crystal & space group & system & method & ΔG$_{pbx}$ (pH 7, 1.23 V) [eV/atom] & fraction of non-O, non-H atoms dissolved or released as gas at pH 7 and 1.23 V [%] & V(O-containing solid products)/V(parent) at pH 7, E = 1.23 V \\
\hline
MgRu$_{2}$O$_{6}$ & P4$_{2}$/mnm & pH: 7 & a Pourbaix diagram (r²SCAN, with tabulated energies of ions and oxides) & 0.03 & 33 & 0.7 \\
CoSnF7 & Cmcm & pH: 7 & a Pourbaix diagram (r²SCAN+U, with tabulated energies of ions and oxides) & 0.60 & 78 & 0.6 \\